Computed values

CaSiN2 in Pbca
functional: r²SCAN0
cell parameter a: 5.101 Å
cell parameter along the b axis: 10.155 Å
unit cell dimension c: 14.725 Å
expt.: a = 5.123, b = 10.207, c = 14.823 Å (150 K, X-ray diffraction, on the paper's own axes)

bowieite (dirhodium trisulfide)
functional: DFT (PBE)
cell parameter a: 8.537 Å
cell parameter along the b axis: 6.036 Å
unit cell dimension c: 6.181 Å
expt.: a = 8.462, b = 5.985, c = 6.138 Å (diffraction, on the paper's own axes)

neodymium ditelluride (NdTe₂) in P4/nmm
functional: B3LYP
cell parameter a: 4.578 Å
unit cell dimension c: 9.303 Å
expt.: a = 4.377, c = 9.06 Å (Cu2Sb type)

D024 HfPd₃
functional: r²SCAN+D3
cell parameter a: 5.591 Å
unit cell dimension c: 9.179 Å
expt.: a = 5.595, c = 9.192 Å (DO24)

sodium β-alumina (NaAl₁₁O₁₇) in P6₃/mmc
functional: DFT (PBE)
cell parameter a: 5.652 Å
unit cell dimension c: 22.790 Å
expt.: a = 5.594, c = 22.53 Å (β-alumina)

columbite cobalt(II) niobate
functional: PBE+D3
remark: D3 may have made this false
cell parameter a: 14.122 Å
cell parameter along the b axis: 5.739 Å
unit cell dimension c: 5.036 Å
expt.: a = 14.148, b = 5.712, c = 5.045 Å (diffraction, on the paper's own axes)

rock salt columbium carbide
functional: PBE+D3
cell parameter a: 4.450 Å
expt.: a = 4.454 Å

Cr3C2 in Pnma
functional: revPBE+D3
cell parameter a: 5.412 Å
cell parameter along the b axis: 2.762 Å
unit cell dimension c: 11.333 Å
expt.: a = 5.533, b = 2.829, c = 11.472 Å (diffraction, on the paper's own axes)

B1 caesium hydride
functional: rVV10
cell parameter a: 6.272 Å
expt.: a = 6.376 Å (rock salt, X-ray diffraction)

Sn₄As₃ in R-3m
functional: vdW-DF-cx
cell parameter a: 4.093 Å
unit cell dimension c: 36.000 Å
expt.: a = 4.09, c = 36.06 Å (laitakarite type)

orthorhombic stannous selenide in Pnma
functional: LAK
cell parameter a: 12.287 Å
cell parameter along the b axis: 4.160 Å
unit cell dimension c: 5.024 Å
expt.: a = 4.19, b = 4.46, c = 11.57 Å (orthorhombic layered, on the paper's own axes)

ytterbium (Yb) in Fm-3m
functional: rVV10
cell parameter a: 5.107 Å
expt.: a = 5.46 Å (fcc, 298 K)

VCo₃ in P6₃/mmc
functional: revPBE+D3
cell parameter a: 4.903 Å
unit cell dimension c: 11.955 Å
expt.: a = 5.032, c = 12.27 Å (diffraction)

chromous orthosilicate (Cr₂SiO₄) in Fddd
functional: PBE+U
cell parameter a: 5.715 Å
cell parameter along the b axis: 10.058 Å
unit cell dimension c: 11.314 Å
expt.: a = 5.7, b = 9.585, c = 11.165 Å (diffraction, on the paper's own axes)

AlB2-type magnesium diboride in P6/mmm
functional: RPBE
cell parameter a: 3.096 Å
unit cell dimension c: 3.557 Å
expt.: a = 3.086, c = 3.521 Å (hexagonal)

LaCoGe₃ in I4mm
functional: r²SCAN+rVV10
cell parameter a: 4.326 Å
unit cell dimension c: 9.813 Å
expt.: a = 4.351, c = 9.872 Å (tetragonal BaNiSn3 type, 300 K, powder X-ray diffraction)

Na3MoO4Cl in P4/nmm
functional: DFT (PBE)
cell parameter a: 7.591 Å
unit cell dimension c: 5.401 Å
expt.: a = 7.494, c = 5.341 Å (296 K, diffraction)

Ta₄AlC₃ MAX phase
functional: OFR2
cell parameter a: 3.082 Å
unit cell dimension c: 24.600 Å
expt.: a = 3.11, c = 24.12 Å (α (413 MAX phase))

KAg2PS4 in I-42m
functional: DFT (r2SCAN)
cell parameter a: 6.627 Å
unit cell dimension c: 8.245 Å
expt.: a = 6.647, c = 8.169 Å (diffraction)

alpha-tetraphosphorus trisulfide
functional: r²SCAN+rVV10
cell parameter a: 10.435 Å
cell parameter along the b axis: 9.567 Å
unit cell dimension c: 13.736 Å
expt.: a = 10.456, b = 9.548, c = 13.625 Å (diffraction, on the paper's own axes)

AlB2-type vanadium diboride
functional: optB88-vdW
cell parameter a: 2.992 Å
unit cell dimension c: 3.046 Å
expt.: a = 2.994, c = 3.048 Å (C32, B-rich)

Cr₅B₃ in I4/mcm
functional: r²SCAN-L
cell parameter a: 5.422 Å
unit cell dimension c: 9.915 Å
expt.: a = 5.48 Å (D8_l (Cr5B3 type))

Tl₂TeBr₆ in P4/mnc
functional: vdW-DF3-opt2
cell parameter a: 7.265 Å
unit cell dimension c: 11.045 Å
expt.: a = 7.468, c = 10.682 Å (diffraction)

RbPSe₆ in Pca2₁
functional: r²SCAN+D4
cell parameter a: 11.934 Å
cell parameter along the b axis: 6.931 Å
unit cell dimension c: 11.555 Å
expt.: a = 11.776, b = 6.858, c = 11.46 Å (293 K, diffraction, on the paper's own axes)

Cs2HgSn3S8 in P212121
functional: hybrid DFT (HSE06)
cell parameter a: 7.840 Å
cell parameter along the b axis: 13.426 Å
unit cell dimension c: 18.119 Å
expt.: a = 7.667, b = 12.341, c = 17.901 Å (293 K, diffraction, on the paper's own axes)

InAlP₂ in I-42d
functional: r²SCAN+D4
cell parameter a: 5.673 Å
unit cell dimension c: 11.290 Å

CsTmZnTe₃ in Cmcm
functional: B3LYP
cell parameter a: 4.487 Å
cell parameter along the b axis: 17.591 Å
unit cell dimension c: 11.853 Å
expt.: a = 4.347, b = 16.712, c = 11.516 Å (153 K, diffraction, on the paper's own axes)

indium monoarsenide (InAs)
functional: MS2
cell parameter a: 6.095 Å
expt.: a = 6.059 Å (cubic, 300 K)

Ca2Ge in Pnma
functional: DFT-LDA
cell parameter a: 7.350 Å
cell parameter along the b axis: 4.752 Å
unit cell dimension c: 8.815 Å
expt.: a = 7.734, b = 4.834, c = 9.069 Å (diffraction, on the paper's own axes)

uranium trisilicide (USi₃) in Pm-3m
functional: vdW-DF-cx
cell parameter a: 4.005 Å
expt.: a = 4.04 Å (AuCu3 type, given as U-U distance)

yellow indium monochloride
functional: B3LYP
remark: it relaxed far from the starting structure
cell parameter a: 13.293 Å
expt.: a = 12.368 Å (cubic)

manganous iodide (MnI₂) in P-3m1
functional: r²SCAN+D4
cell parameter a: 4.130 Å
unit cell dimension c: 6.906 Å
expt.: a = 4.168, c = 6.834 Å (hexagonal)